| compound | space group | case | measured | functional | remark | result |
|---|---|---|---|---|---|---|
| Li2BaSi | Pmmn | - | volume = 25.00 Å³/atom (diffraction) | MACE-MPA-0 (machine-learned potential) | - | atomic volume 24.9 Å3/atom |
| ordered Sn0.5Ge0.5S1.5Se0.5 | C2/m | - | - | hybrid DFT (HSE06) | - | computed electronic band gap 0.81 eV |
| NbW2Mo | Cmm2 | (010) surface, 6.7 Å film | - | DFT (r2SCAN) | - | computed electronic band gap 0.00 eV |
| AgI | F-43m | - | bulk modulus = 24.3 GPa (cubic ZnS type, mean cation polyhedral modulus, equals crystal's by symmetry) | RPBE | - | K0 20 GPa |
| ordered In0.5Ga0.5P0.5Sb0.5(11-20) | R3m | t_film = 8.6 Å | - | PET-MAD-S 1.6 (machine-learned potential) | - | surface formation energy 0.35 J/m^2 |
| AlInB3N5 | Cm | - | - | DFT (r2SCAN) | doubtful: it includes the strain energy of another functional's geometry | formation energy referenced to the Imm2 phases of Al2B3N5 and In2B3N5 27.16 meV atom⁻¹ |
| CdI2-type MgBr2 | - | 2D sheet, N = 2 layers | - | r2SCAN+D3(BJ) | - | electron affinity (EA) 2.16 eV |
| ordered Sr0.5Ca0.5TiO3(100) | I-42m | t_film = 5.4 Å | - | DFT (PBE) | doubtful: it includes the strain energy of another functional's geometry | surface formation energy 0.81 J/m^2 |